* monoclinic Ag₂CO₃ (space group P2₁/m), -2.4% strain along [010], no Poisson relaxation: r2SCAN meta-GGA electron effective mass 0.76 m_e
* orthorhombic N₃NbTaTi (space group Imm2): DFT-LDA formation energy -1.9 eV/atom
* monoclinic O₄TiZr (space group P2₁/m): GGA-PBE formation energy -3.2 eV/atom [measured: O4TiZr (orthorhombic alpha-PbO2 type, disordered, Pbcn): formation enthalpy = -2015 kJ/mol (powder, 298 K, oxide-melt solution calorimetry with tabulated oxide enthalpies)]
* cubic SrSnO3 (space group Pm-3m): PBEsol0 theoretical band gap 3.3 eV [measured: SrSnO3 (Pnma): optical gap = 3.88 eV (298 K, direct allowed transition, undoped, UV-visible absorption)]
* NbWMo2S8 (space group Pmm2): r²SCAN+D3(BJ) density of states within about 0.4 eV of the Fermi level 0.269 states/eV per atom
* B2 CuPd (space group Pm3̄m): DFT-LDA mean Fermi velocity 3.197 10⁵ m/s
* trigonal BeMoNi₃Ta (space group P3̄m1): GGA-PBE largest spin moment on one atom 0.000 μB
* tetragonal HfN₂Nb (space group P4/mmm): r2SCAN meta-GGA density of states within about 0.2 eV of the Fermi level 0.416 states/eV per atom, mean Fermi velocity 8.709 10⁵ m/s
* tetragonal CNNbZr (space group P4mm), +3% biaxial strain parallel to (001): GGA-PBE lattice constant a 3.317 Å, lattice constant c 18.00 Å, density 7.050 g/cm³, mean distance to the nearest neighbour 2.231 Å, shortest distance from N to its first shell of neighbours 2.216 Å, longest distance from N to its first shell of neighbours 2.346 Å
* hexagonal La2O3 (space group P-3m1), +0.75% biaxial strain in the (10-10) plane: GGA-PBEsol (remark: without LO-TO splitting) highest zone-center phonon 437 cm-1 [measured: unstrained La2O3 (P-3m1): highest zone-centre phonon = 408 cm⁻¹ (single crystal, Raman spectroscopy)]
* hexagonal Al₆CuIr (space group P6̄m2): MACE-MPA-0 (machine-learned potential) (remark: without LO-TO splitting) highest zone-center phonon 395 cm-1
* rhombohedral Sb₃ScSe₄Te₂ (space group R3m), -1% biaxial strain parallel to (0001): DFT-LDA volume 26 Å³/atom
* rhombohedral As₃Ca₆P (space group R3̄m): PET-MAD-S 1.6 (machine-learned potential) lowest optical phonon at the zone centre (negative if imaginary) 47.42 cm⁻¹
* YVO4 (space group I41/amd), +3% uniaxial strain along [110]: DFT-LDA theoretical smallest direct gap 2.713 eV [measured: unstrained YVO4 (I41/amd): band gap = 3.7 eV (phosphor host, Eu activated)]
* tetragonal CdMn₂O₄ (space group I4₁/a), in the MgMn₂O₄ lattice: r2SCAN meta-GGA largest spin moment on one atom 3.696 μB
* hexagonal Fe₃Mn₃Sn₂ (space group P6̄m2): SevenNet-l3i5 (machine-learned potential) (remark: without LO-TO splitting) highest zone-center phonon 272 cm-1
* orthorhombic GeO₆Si₂ (space group C222), +0.5% biaxial strain parallel to (001): r²SCAN+rVV10 theoretical smallest direct gap 5.399 eV
* hexagonal NbScSe₄ (space group P6̄m2), +2.4% biaxial strain parallel to (0001): PBE+D3(BJ) (remark: doubtful) energy relative to the unstrained cell 9.612 meV/atom
* tetragonal BaCaNb₂O₆ (space group P4/mmm), +0.75% biaxial strain parallel to (110): GGA-PBEsol density of states within about 0.2 eV of the Fermi level 0.251 states/eV per atom, energy relative to the unstrained cell 1.170 meV/atom, mean in-plane stress, positive in tension 2.145 GPa
* Ru2GeSi (space group P21), -0.8% uniaxial strain along [010]: MACE-MPA-0 (machine-learned potential) energy relative to the unstrained cell 0.498 meV/atom, uniaxial stress, positive in tension -1.447 GPa
* monoclinic Au₂BiS₄Sb (space group Cc), +1.5% [001] uniaxial strain: HSE06 hybrid DFT (remark: doubtful: the cell may not be fully relaxed) theoretical band gap 2.0 eV
* monoclinic O₃PbZn (space group C2/m): revTPSS (remark: doubtful: it includes the strain energy of another functional's geometry) formation energy -1.1 eV/atom
* orthorhombic HfO₅W (space group Pmn2₁), -0.5% [001] uniaxial strain: GGA-PBE energy relative to the unstrained cell 0.246 meV/atom, uniaxial stress, positive in tension -0.948 GPa
* rhombohedral C₃Nb₂SiTa₂ (space group R3m), +0.75% [0001] uniaxial strain: r2SCAN meta-GGA theoretical band gap 0.0 eV